Simulation summary

Formula  Symmetry  System  Functional  Remark  Result  measured
L12 FePd3  -  -  PBE  -  lowest optical phonon frequency at Γ (imaginary shown as negative) 125.3 cm-1  -
MgCdCl4  -  atomically thin sheet, uniaxial ΔL/L_0 = +1% along the in-plane direction orthogonal to a shortest lattice vector  PBEsol  -  lowest optical phonon frequency at Γ (imaginary shown as negative) 69.84 cm-1  -
orthorhombic WIr3O8  Cmmm  -  MACE-MPA-0 (machine-learned potential)  -  lowest optical phonon frequency at Γ (imaginary shown as negative) 112.4 cm-1  -
orthorhombic SrPtZn  Ima2  -  SevenNet-l3i5 (machine-learned potential)  -  lowest optical phonon frequency at Γ (imaginary shown as negative) 59.16 cm-1  -
orthorhombic Ag3CuPd2Sn2  Amm2  -  PET-OMat-S (machine-learned potential)  -  lowest optical phonon frequency at Γ (imaginary shown as negative) 46.01 cm-1  -
rhombohedral Li2MnV3O8  R3m  -  PET-OMat-S (machine-learned potential)  -  lowest optical phonon frequency at Γ (imaginary shown as negative) -702.2 cm-1  -
Hg2Zn2Se2TeS  P3m1  -  PET-MAD-S 1.6 (machine-learned potential)  -  lowest optical phonon frequency at Γ (imaginary shown as negative) 22.48 cm-1  -
t-HfO2  -  shear strain of +4.5% between the [001] and [100] directions  PBEsol  doubtful  lowest optical phonon frequency at Γ (imaginary shown as negative) 101.3 cm-1  -
orthorhombic GeSi2  Imm2  -  PW91  -  lowest optical phonon frequency at Γ (imaginary shown as negative) 101.9 cm-1  -
MoSi2-type Au2Al  -  P = 16 GPa  PBE+D3(BJ)-ATM  -  lowest optical phonon frequency at Γ (imaginary shown as negative) 114.2 cm-1  -
SnGe2Te3  I4/mmm  -  SevenNet-0 (machine-learned potential)  -  lowest optical phonon frequency at Γ (imaginary shown as negative) -82.06 cm-1  -
BiOBr  Pnma  +2.25% biaxial strain in the (001) plane  PBEsol  -  lowest optical phonon frequency at Γ (imaginary shown as negative) 33.56 cm-1; ⟨ε_∞⟩ 6.569; long-wavelength refractive index n_∞ averaged over polarisation directions 2.563  BiOBr (layered BiOBr, P4/nmm): refractive index = 2.2 (nanostructure, at 1550 nm, in the basal plane, spectral ellipsometry)